* Zn2PBr in R3m: PBEsol+D3(BJ) (remark: doubtful: it includes the strain energy of another functional's geometry) formation energy -0.4 eV per atom
* cubic Mn3Ga in #223: MACE-MPA-0 (machine-learned potential) (remark: not the ground state) formation energy 0.0 eV per atom
* AlTaO4 in P-4m2: rev-vdW-DF2 formation energy -3.0 eV per atom
* orthorhombic PbHgSSe in #25: AM05 (remark: doubtful: it includes the strain energy of another functional's geometry) formation energy -0.2 eV per atom
* Ti2PbCN2 in P3m1: PBEsol formation energy -0.6 eV per atom
* Mg4CuGaO6 in P2/m: PBEsol formation energy -2.2 eV per atom
* LiO in P42/mmc: PBEsol formation energy -1.2 eV per atom [measured: Li2O2 (P63/mmc): formation enthalpy = -633 kJ/mol (298 K)]
* hexagonal NbMoW2S4Se4 in #187: PBE (remark: doubtful: it includes the strain energy of another functional's geometry) formation energy -0.7 eV per atom
* LuScTa2O8 in Cm: PBEsol formation energy -3.2 eV per atom
* Gd2SeO in R-3m: r2SCAN (remark: doubtful: it includes the strain energy of another functional's geometry) formation energy -2.4 eV per atom
* monoclinic Ti2SiGe in #12: optB88-vdW formation energy -0.4 eV per atom
* hexagonal NbWS4 in #187: LDA (remark: doubtful: it includes the strain energy of another functional's geometry) formation energy -1.1 eV per atom
* tetragonal CdHgCl4 in #115: PET-MAD-S 1.6+D3(BJ) (machine-learned potential) formation energy -1.1 eV per atom
* Mo2SSe2Te in P3m1: r2SCAN (remark: doubtful: it includes the strain energy of another functional's geometry) formation energy -0.6 eV per atom
* 2H-silicon carbide, input structure: wurtzite (B4): r2SCAN (remark: doubtful: it includes the strain energy of another functional's geometry) formation energy -0.4 eV per atom [measured: SiC (phase not stated): formation enthalpy = -65.3 kJ/mol (298 K)]
* hexagonal AlB5N6 in #187: PBE+D4 (remark: doubtful: it includes the strain energy of another functional's geometry) formation energy -0.8 eV per atom
* LaYAl2O6 in P-3m1: PBEsol (remark: doubtful: it includes the strain energy of another functional's geometry) formation energy -3.2 eV per atom
* tetragonal MgCd4Te5 in #119: PBE (remark: doubtful: it includes the strain energy of another functional's geometry) formation energy -0.5 eV per atom
* TiMoS4 in P-6m2: PBE+D3(BJ) formation energy -1.1 eV per atom
* tetragonal Zr2PtNi in #123: PBEsol formation energy -0.6 eV per atom
* CaCu5-type lanthanum pentanickel in #191: PET-OMat-S (machine-learned potential) formation energy -0.3 eV per atom [measured: formation enthalpy = -159.1 kJ/mol (298 K, HCl solution calorimetry)]
* monoclinic CdHg5Te6 in #5: r2SCAN+D4 (remark: doubtful: it includes the strain energy of another functional's geometry) formation energy -0.2 eV per atom
* rutile-type PdF2 in P42/mnm: PW91 (remark: doubtful: it includes the strain energy of another functional's geometry) formation energy -1.1 eV per atom [measured: formation enthalpy = -495 kJ/mol (at 298 K, by solution calorimetry)]
* PbSnPSb in R3m: LDA formation energy 0.2 eV per atom